roubaultite (Cu2U3O8(CO3)2(OH)2·4H2O)
functional: r²SCAN+rVV10
volume: 11.1 Å³/atom
experiment: volume = 11.38 Å³/atom (diffraction)

tetragonal GeP [I4mm], (110) surface, ending in GeP over GeP
functional: r²SCAN
work function: 4.48 eV

In4Se3 [Pnnm, orthorhombic], In monovacancy (V_{In}), site 4g at 0.1 0.43 0
functional: HSE06
transition level above valence band (0/-1): 0.00 eV
transition level below conduction band (0/-1): 0.60 eV

Bi1.3La0.7Sn2O7 [Fd-3m, cubic], random substitutional alloy
functional: r²SCAN
remark: The cell didn't keep the structure that is given, since the atoms of one kind of site moved 0.31 Å together, so its values are those of a distorted form
volume: 14.0 Å³/atom